According to Boltzmann equation in r2SCAN, GaAlSb2 [R3m] has a ratio of coherence conductivity κ$_c$ to total lattice thermal conductivity κ$_L$ at 300 K (BTE with the r2SCAN functional) of 0.12 %, a ratio of κ$_L$ in the most conductive direction to that in the least conductive at 300 K (Boltzmann transport, r²SCAN) of 1.09, a worst-direction phonon thermal conductivity k$_{ph}$ at 300 K (Boltzmann transport, r2SCAN) of 38.54 W/m-K, a mean phonon Γ/ω at 300 K (r2SCAN BTE) of 0.38 % and a r2SCAN direction-averaged lattice thermal conductivity κ$_L$ at 300 K of 40.8 W/m-K.
At the Boltzmann equation in r2SCAN level, wurtzite gallium nitride [P6$_3$mc] shows a ratio of coherence conductivity κ$_c$ to total lattice thermal conductivity κ$_L$ at 300 K (BTE with the r2SCAN functional) of 0.02 %, a ratio of κ$_L$ in the most conductive direction to that in the least conductive at 300 K (Boltzmann transport, r²SCAN) of 1.01, a worst-direction phonon thermal conductivity k$_{ph}$ at 300 K (Boltzmann transport, r2SCAN) of 229.87 W/m-K, a mean phonon Γ/ω at 300 K (r2SCAN BTE) of 0.17 % and a r2SCAN direction-averaged lattice thermal conductivity κ$_L$ at 300 K of 230.5 W/m-K. When it is measured, the thermal conductivity is 2.2 W/(cm K) (wurtzite, 300 K).
According to Boltzmann equation in r2SCAN+rVV10, Rb2Te3 [Pnma] has a ratio of coherence conductivity κ$_c$ to total lattice thermal conductivity κ$_L$ at 300 K (BTE with the r2SCAN functional) of 26.91 %, a ratio of κ$_L$ in the most conductive direction to that in the least conductive at 300 K (Boltzmann transport, r²SCAN) of 1.32, a worst-direction phonon thermal conductivity k$_{ph}$ at 300 K (Boltzmann transport, r2SCAN) of 0.39 W/m-K, a mean phonon Γ/ω at 300 K (r2SCAN BTE) of 4.30 % and an average lattice thermal conductivity at 300 K from the Boltzmann transport equation with r2SCAN of 0.47 W/m-K.
According to Boltzmann equation in r2SCAN, trigonal As$_2$Mg$_2$Zn [P3m1] has a ratio of coherence conductivity κ$_c$ to total lattice thermal conductivity κ$_L$ at 300 K (BTE with the r2SCAN functional) of 11.95 %, a ratio of κ$_L$ in the most conductive direction to that in the least conductive at 300 K (Boltzmann transport, r²SCAN) of 1.73, a worst-direction phonon thermal conductivity k$_{ph}$ at 300 K (Boltzmann transport, r2SCAN) of 1.20 W/m-K, a mean phonon Γ/ω at 300 K (r2SCAN BTE) of 4.11 % and a r2SCAN direction-averaged lattice thermal conductivity κ$_L$ at 300 K of 1.78 W/m-K.
According to Boltzmann equation in r2SCAN, CaFe2O4-type strontium yttrium oxide has a ratio of coherence conductivity κ$_c$ to total lattice thermal conductivity κ$_L$ at 300 K (BTE with the r2SCAN functional) of 10.77 %, a ratio of κ$_L$ in the most conductive direction to that in the least conductive at 300 K (Boltzmann transport, r²SCAN) of 2.49, a worst-direction phonon thermal conductivity k$_{ph}$ at 300 K (Boltzmann transport, r2SCAN) of 2.87 W/m-K, a mean fractional phonon linewidth ⟨Γ/ω⟩ at T = 300 K from r²SCAN of 2.4 % and an average lattice thermal conductivity at 300 K from the Boltzmann transport equation with r2SCAN of 4.37 W/m-K. Measurements on it find a thermal conductivity of 7.6 W/(m K) (polycrystal, 99% dense, 300 K, laser flash with DSC heat capacity).
At the Boltzmann equation in r2SCAN level, tetragonal Ga$_2$GeSe [I$\bar{4}$2d] shows a ratio of coherence conductivity κ$_c$ to total lattice thermal conductivity κ$_L$ at 300 K (BTE with the r2SCAN functional) of 1.92 %, a ratio of κ$_L$ in the most conductive direction to that in the least conductive at 300 K (Boltzmann transport, r²SCAN) of 1.03, a worst-direction phonon thermal conductivity k$_{ph}$ at 300 K (Boltzmann transport, r2SCAN) of 9.65 W/m-K, a mean phonon Γ/ω at 300 K (r2SCAN BTE) of 1.15 % and an average lattice thermal conductivity at 300 K from the Boltzmann transport equation with r2SCAN of 9.83 W/m-K.
At the Boltzmann equation in r2SCAN level, monoclinic LaO$_4$Y [Cm] shows a ratio of coherence conductivity κ$_c$ to total lattice thermal conductivity κ$_L$ at 300 K (BTE with the r2SCAN functional) of 2.13 %, a ratio of κ$_L$ in the most conductive direction to that in the least conductive at 300 K (Boltzmann transport, r²SCAN) of 1.36, a worst-direction phonon thermal conductivity k$_{ph}$ at 300 K (Boltzmann transport, r2SCAN) of 6.88 W/m-K, a mean phonon Γ/ω at 300 K (r2SCAN BTE) of 1.91 % and a r2SCAN direction-averaged lattice thermal conductivity κ$_L$ at 300 K of 8.5 W/m-K.
According to Boltzmann equation in r2SCAN+rVV10, chalcopyrite As$_2$BeSn has a ratio of coherence conductivity κ$_c$ to total lattice thermal conductivity κ$_L$ at 300 K (BTE with the r2SCAN functional) of 0.43 %, a ratio of κ$_L$ in the most conductive direction to that in the least conductive at 300 K (Boltzmann transport, r²SCAN) of 1.16, a worst-direction phonon thermal conductivity k$_{ph}$ at 300 K (Boltzmann transport, r2SCAN) of 22.74 W/m-K, a mean relative phonon linewidth at 300 K (dispersion-corrected r2SCAN) of 0.3 % and an average lattice thermal conductivity at 300 K from the Boltzmann transport equation with r2SCAN of 25.12 W/m-K.
At the Boltzmann equation in r2SCAN+rVV10 level, orthorhombic CdMg$_2$Se$_5$Zn$_2$ [Imm2] shows a ratio of coherence conductivity κ$_c$ to total lattice thermal conductivity κ$_L$ at 300 K (BTE with the r2SCAN functional) of 2.17 %, a κ$_L$,max/κ$_L$,min (r2SCAN+vdW, 300 K) of 1.63, a lattice thermal conductivity along the least conductive direction at 300 K (dispersion-corrected r2SCAN) of 4.89 W/m-K, a mean relative phonon linewidth at 300 K (dispersion-corrected r2SCAN) of 1.1 % and an average lattice thermal conductivity at 300 K from the Boltzmann transport equation with r2SCAN of 6.47 W/m-K.
According to Boltzmann equation in r2SCAN+rVV10, Te4O9 [R-3] has a ratio of coherence conductivity κ$_c$ to total lattice thermal conductivity κ$_L$ at 300 K (BTE with the r2SCAN functional) of 12.00 %, a ratio of κ$_L$ in the most conductive direction to that in the least conductive at 300 K (Boltzmann transport, r²SCAN) of 2.87, a worst-direction phonon thermal conductivity k$_{ph}$ at 300 K (Boltzmann transport, r2SCAN) of 1.28 W/m-K, a mean phonon Γ/ω at 300 K (r2SCAN BTE) of 1.90 % and an average lattice thermal conductivity at 300 K (r2SCAN+rVV10) of 2.87 W/m-K.
At the Boltzmann equation in r2SCAN level, cubic strontium indate (SrIn$_2$O$_4$) [Fd$\bar{3}$m] shows a ratio of coherence conductivity κ$_c$ to total lattice thermal conductivity κ$_L$ at 300 K (BTE with the r2SCAN functional) of 6.50 %, a ratio of κ$_L$ in the most conductive direction to that in the least conductive at 300 K (Boltzmann transport, r²SCAN) of 1.00, a worst-direction phonon thermal conductivity k$_{ph}$ at 300 K (Boltzmann transport, r2SCAN) of 9.71 W/m-K, a mean fractional phonon linewidth ⟨Γ/ω⟩ at T = 300 K from r²SCAN of 2.1 % and a r2SCAN direction-averaged lattice thermal conductivity κ$_L$ at 300 K of 9.71 W/m-K.
At the Boltzmann equation in r2SCAN level, orthorhombic AgCu$_2$PS$_4$ [Pmn2$_1$] shows a ratio of coherence conductivity κ$_c$ to total lattice thermal conductivity κ$_L$ at 300 K (BTE with the r2SCAN functional) of 13.00 %, a lattice thermal conductivity anisotropy κ$_{max}$/κ$_{min}$ at 300 K (r2SCAN) of 1.13, a lowest directional κ$_L$ at 300 K (r2SCAN) of 1.17 W/m-K, a mean fractional phonon linewidth ⟨Γ/ω⟩ at T = 300 K from r²SCAN of 5.0 % and an average lattice thermal conductivity at 300 K from the Boltzmann transport equation with r2SCAN of 1.25 W/m-K.